DFT results

1. CsScUSe5 (space group Cmcm): r2SCAN+rVV10 average volume per atom 28.7 Å^3/atom
2. Y2ScAlO (space group P4/mmm): r²SCAN average volume per atom 19.7 Å^3/atom
3. TbAl2Ge2 (space group P-3m1): r²SCAN average volume per atom 20.7 Å^3/atom [experimental value: volume 20.72 Å³/atom (diffraction)]
4. Ba4Sr5Ca4 (space group I4/m): r²SCAN average volume per atom 55.1 Å^3/atom
5. Zn4TlP3 (space group R-3m): r²SCAN average volume per atom 20.0 Å^3/atom
6. Ca4Ga3Sn (space group Pmm2): r²SCAN average volume per atom 27.4 Å^3/atom
7. CoNi5Ir2 (space group Pbam): r²SCAN average volume per atom 11.7 Å^3/atom
8. CaAu (space group Cmcm): r²SCAN average volume per atom 25.2 Å^3/atom
9. CsCrF3 (space group I4/mcm): r2SCAN+U average volume per atom 16.9 Å^3/atom
10. SiO2 (space group P-1): r²SCAN average volume per atom 19.4 Å^3/atom [experimental value: SiO2 (P3121): volume 12.58 Å³/atom (diffraction)]
11. La4As3S (space group Cmmm): r2SCAN+rVV10 average volume per atom 28.4 Å^3/atom
12. IrPt2Zn3 (space group Cmmm): r²SCAN average volume per atom 13.9 Å^3/atom
13. Pd3Pt2Ag3 (space group Immm): r²SCAN average volume per atom 15.8 Å^3/atom
14. HgGeAsBr (space group P3m1): r2SCAN+rVV10 average volume per atom 26.8 Å^3/atom
15. YNi2Al (space group Pmma): r²SCAN average volume per atom 16.2 Å^3/atom
16. K3Sb (space group P63/mmc): r2SCAN+rVV10 average volume per atom 42.0 Å^3/atom [experimental value: volume 42.02 Å³/atom (diffraction)]